{"compound": "kotulskite (PdTe)", "space_group": "P63/mmc", "experiment": "density = 9.18 g/cm³ (kotulskite, nickeline type), cohesive energy = 626 kJ/mol (heats of formation)", "method": "r2SCAN+rVV10", "mass density [g/cm3]": 9.07, "E_coh [eV atom⁻¹]": 3.84, "density of states at the Fermi level [per eV per atom]": 0.522}
{"compound": "CuNi4O5", "space_group": "I4/m", "system": "(001) surface", "method": "r2SCAN+U", "surface formation energy [J m-2]": 1.0}
{"compound": "Sr8Ru4WTeO24", "space_group": "C2/m", "method": "DFT (r2SCAN)", "elastic shear modulus [GPa]": 53, "modulus of elasticity [GPa]": 139}
{"compound": "Zr3Mo2Co2Si2", "space_group": "R-3m", "method": "DFT (r2SCAN)", "remark": "the magnetic order is undecided", "largest local moment [Bohr magnetons]": 0.44, "μ_0M_s [T]": 0.00, "absolute spin polarisation at the Fermi level [%]": 0.00, "energy of the lowest non-ferromagnetic order relative to the ferromagnetic state [meV per magnetic atom]": -2}
{"compound": "Mn4Ni3Ga", "space_group": "P4/mmm", "method": "DFT (r2SCAN)", "K0 [GPa]": 137}
{"compound": "CaIn2TiO6", "space_group": "P21", "method": "DFT (r2SCAN)", "magnetization M [Bohr magnetons per atom]": 0.0}
{"compound": "InAl4As5", "space_group": "C2", "method": "r2SCAN+rVV10", "E_f [eV atom⁻¹]": -0.6}
{"compound": "K2NiAs2 (010)", "space_group": "Cmcm", "system": "spin polarisation off", "method": "r2SCAN+rVV10", "ionization potential [eV]": 1.4}
{"compound": "Ti2Si2O7", "space_group": "C2/m", "method": "hybrid DFT (HSE06)", "average volume per atom [Å³ per atom]": 11}
{"compound": "Rh2Al2Bi", "space_group": "Pmma", "method": "r2SCAN+rVV10", "mass density [g/cm3]": 9.14, "ΔE vs. competing phases [meV atom⁻¹]": 51, "E_coh [eV atom⁻¹]": 5.21, "density of states at the Fermi level [per eV per atom]": 0.36}
{"compound": "Y3Rh2Ge", "space_group": "Cmcm", "method": "DFT (r2SCAN)", "E_f [eV atom⁻¹]": -0.9}
{"compound": "Mn2Rh2H", "space_group": "Cmce", "method": "DFT (r2SCAN)", "elastic shear modulus [GPa]": 84, "modulus of elasticity [GPa]": 215}
{"compound": "Ca5Fe6O14 (110)", "space_group": "Cmc21", "method": "DFT (r2SCAN)", "surface formation energy [J m-2]": 1.0}
{"compound": "FeRh3Bi8", "space_group": "Cm", "method": "r2SCAN+rVV10", "elastic shear modulus [GPa]": 43, "modulus of elasticity [GPa]": 110}
{"compound": "Zn3O2(CO3)", "space_group": "P2/m", "method": "r2SCAN+rVV10", "average volume per atom [Å³ per atom]": 10}
{"compound": "SrMg4O5", "space_group": "Cmcm", "method": "DFT (r2SCAN)", "average volume per atom [Å³ per atom]": 11}
{"compound": "BaCr4O6", "space_group": "P4/mmm", "method": "DFT (r2SCAN)", "K0 [GPa]": 168}
{"compound": "Fe2Al5Ge3", "space_group": "R-3m", "method": "DFT (r2SCAN)", "E_f [eV atom⁻¹]": 0.0}
{"compound": "Mn4HTe2Br3", "space_group": "P21", "method": "r2SCAN+rVV10", "magnetization M [Bohr magnetons per atom]": 0.0}
{"compound": "CaV2O6", "space_group": "Cmce", "method": "r2SCAN+rVV10", "mass density [g/cm3]": 3.18, "ΔE vs. competing phases [meV atom⁻¹]": 6, "E_coh [eV atom⁻¹]": 6.06}
{"compound": "TiP", "space_group": "F-43m", "method": "DFT (r2SCAN)", "K0 [GPa]": 92}
{"compound": "CuCr2O4", "space_group": "Pnma", "experiment": "CuCr2O4 (I41/amd): volume = 10.13 Å³/atom (295 K, diffraction)", "method": "r2SCAN+U", "average volume per atom [Å³ per atom]": 10}
{"compound": "Ni2Ir2S5", "space_group": "C2/c", "method": "r2SCAN+rVV10", "E_f [eV atom⁻¹]": -0.4}
{"compound": "Ga3C", "space_group": "C2", "method": "DFT (r2SCAN)", "average volume per atom [Å³ per atom]": 17}